DFT results

WGa9 (P4/nmm) | r2SCAN | V/N: 18.8 Å³ per atom
Na2NiCoO4 (P2/c), (10-1) surface | r2SCAN | surface energy: 0.82 J m⁻²
NbVS₃ (P1̄, No. 2) | r²SCAN+rVV10 | ΔEf: -1.37 eV per atom
MgRu₂Se₅ (Cmc2₁, No. 36) | r²SCAN+rVV10 | ρ: 6.82 g/cm³ | decomposition energy (negative if stable): 267 meV/atom | atomization energy per atom: 4.10 eV per atom
TiO2 (P21/c) | r2SCAN | calculated Eg: 2.74 eV [observed: TiO2 (anatase, I41/amd): band gap 3.2 eV]
Sb2Po2Se (R-3m) | r²SCAN+rVV10 | shear modulus μ: 20 GPa | Young's modulus (Y): 50 GPa
Mn₄NiPt₃ (I4/mmm, No. 139) | r2SCAN | first-step F₂ uptake by mass: 2.9 %
FeVO₃ (C2/m, No. 12) | r2SCAN | calculated Eg: 0.00 eV
zincblende silver bromide | r2SCAN | relative total energy ΔE of the NaCl-type polymorph: -32 meV/atom
Y₃MnO₆ (P1̄, No. 2) | r²SCAN+U | ΔEf: -3.47 eV per atom
Cs2BaBr4 (I-42d) | r2SCAN | K0: 18 GPa
Sr3V2MoGe3 (Pmmn) | r2SCAN | ρ: 5.23 g/cm³ | decomposition energy (negative if stable): 99 meV/atom | atomization energy per atom: 4.00 eV per atom | electronic density of states at the Fermi level N(EF): 0.59 per eV per atom
CrTa₈Nb₇S₈ (P4mm, No. 99) | r²SCAN+rVV10 | total magnetic moment per atom: 0.00 μB/atom
CsSrI₃ (cesium strontium iodide) (Cmcm, No. 63) | HSE06 | calculated Eg: 4.84 eV
NiPdO₃ (Cmmm, No. 65), (110) facet | r2SCAN | surface energy: 1.07 J m⁻²
magnesium manganese silicate olivine | r²SCAN+U+rVV10 | ρ: 3.71 g/cm³ | decomposition energy (negative if stable): -4 meV/atom
ScMn₂Ga₂ (I4/mmm, No. 139) | r2SCAN | ρ: 5.74 g/cm³ | decomposition energy (negative if stable): 40 meV/atom | atomization energy per atom: 3.60 eV per atom | electronic density of states at the Fermi level N(EF): 0.53 per eV per atom
ordered GeTe₀.₂₅Se₀.₇₅ (R3m, No. 160) | G0W0 with spin-orbit coupling | calculated Eg: 0.31 eV
Be₁₅Al₄O₂₁ (Cm, No. 8), gap: HSE06, wavelength: 150, thickness: 500 | r2SCAN | calculated EP at the smallest direct gap: 8.98 eV
K₃ZrSeBrF₄ (I4mm, No. 107) | r2SCAN | ρ: 2.97 g/cm³ | decomposition energy (negative if stable): 36 meV/atom | atomization energy per atom: 4.46 eV per atom
FeAlSi (P4/nmm, No. 129) | r2SCAN | highest magnetic moment on any atom: 1.36 μ_B | volume magnetization μ0M: 0.00 T | magnitude of the spin polarization at the Fermi level: 0.00 % | lowest energy among non-FM spin configurations, referenced to FM: -15 meV per magnetic atom
W₉Si (P4/mmm, No. 123) | r2SCAN | ρ: 17.99 g/cm³ | decomposition energy (negative if stable): 99 meV/atom | atomization energy per atom: 7.59 eV per atom | electronic density of states at the Fermi level N(EF): 0.49 per eV per atom
Zn₂GeS₄ (I4̄, No. 82), (001) facet | r2SCAN | surface energy: 0.61 J m⁻²
Cu₂Mg₄V₂O₁₁ (C2/m, No. 12) | HSE06 | V/N: 11.9 Å³ per atom
K2HgSnTe4 (I-42m) | r²SCAN+rVV10 | shear modulus μ: 13 GPa | Young's modulus (Y): 32 GPa
ScTa₃N₆ (Ia3̄, No. 206) | r2SCAN | ΔEf: -1.46 eV per atom
NbWMn2 (Fm-3m) | r2SCAN | ρ: 11.74 g/cm³ | decomposition energy (negative if stable): 201 meV/atom | atomization energy per atom: 5.05 eV per atom | electronic density of states at the Fermi level N(EF): 0.64 per eV per atom
FeIr (Pm3̄m, No. 221) | r²SCAN with spin-orbit coupling in second variation | orbital magnetic moment of the most magnetic atom (r2SCAN): 0.079 μ_B
YIn₄N₅ (Pmn2₁, No. 31) | r2SCAN | ΔEf: -0.44 eV per atom
TiNb₃VTe₄ (Cm, No. 8) | r2SCAN | K0: 62 GPa
RbBF₄ (rubidium tetrafluoroborate) (Pnma, No. 62) | G₀W₀@r²SCAN, before the exciton | calculated QP gap Eg (G₀W₀, no e–h interaction): 13.45 eV
ScGaAl2O6 (Cm), (20-1) surface | r2SCAN | surface energy: 1.10 J m⁻²